Computed values

1. BaSe (P63mc): r2SCAN (remark: doubtful: the cell is unstable against strain in DFT) elastic constant C11 29.08 GPa, elastic constant C12 50.88 GPa, elastic constant C13 5.30 GPa, elastic constant C33 41.60 GPa, elastic constant C44 8.61 GPa
2. trigonal Hf₇W₆O₃₀ (P3, no. 143): r2SCAN volume 13.7 Å³/atom
3. orthorhombic Ni₂CuSn (Ama2, no. 40), P = 4 GPa: PET-OMAD-S (machine-learned potential) volume 12.5 Å³/atom; vs measured: Ni2CuSn (Fm-3m) at ambient pressure: volume 13.05 Å³/atom (diffraction)
4. rutile SnO2 (P42/mnm), +0.75% shear strain between [110] and [001]: evGW@r²SCAN calculated smallest direct gap 3.616 eV; vs measured: SnO2 (P42/mnm): band gap 3.6 eV (n-type)
5. tetragonal Ir₈Li₃CuGe₄ (I4/mmm, no. 139): PBEsol density of states within about 0.4 eV of the Fermi level 0.324 states/eV per atom, shear modulus (Hill average) 92.45 GPa, Young's modulus (Hill average) 241.2 GPa, elastic constant C11 350.7 GPa, elastic constant C12 162.1 GPa, elastic constant C13 125.0 GPa
6. monoclinic SnCu₂SbBi₂ (Cm, no. 8): rev-vdW-DF2 (remark: doubtful: it includes the strain energy of another functional's geometry) formation energy 0.15 eV/atom
7. monoclinic Co₃Pt₂Cu₂ (C2/m, no. 12): MACE-MPA-0 (machine-learned potential) volume 12.8 Å³/atom
8. tetragonal Mn₄CoAl₅ (P4/mmm, no. 123): SOGGA11 (remark: doubtful: it includes the strain energy of another functional's geometry) formation energy -0.33 eV/atom
9. MgNa2SnS4 (I-4), on the lattice of MgNa2SnSe4: r2SCAN bulk modulus 16 GPa
10. tetragonal VAg₈ (I4/mmm, no. 139), alternating spin-up and spin-down (001) planes: PBEsol net magnetic moment 0.00 μB/atom
11. γ-TiAl (P4/mmm): r²SCAN+rVV10 density of states within about 0.2 eV of the Fermi level 0.804 states/eV per atom, mean Fermi velocity 4.055 10⁵ m/s
12. Sr2ScAuO6 (Fm-3m), at 6 GPa: r2SCAN (remark: doubtful) hole mass (harmonic mean over directions) 2.202 m_e
13. Ag5PdAl9 (R3), +3.6% biaxial strain in the (10-10) plane, other dimensions held: PET-OMat-S (machine-learned potential) energy relative to the unstrained cell 24.69 meV/atom, mean in-plane stress, positive in tension 5.582 GPa
14. tetragonal GeZrTi₂O₈ (P422, no. 89): PBEsol calculated band gap 0.51 eV
15. Lu2ZnSi2 (Immm): PBEsol volume 18.3 Å³/atom
16. monoclinic MgZnW₂O₈ (P2, no. 3): PBEsol static dielectric constant 16.0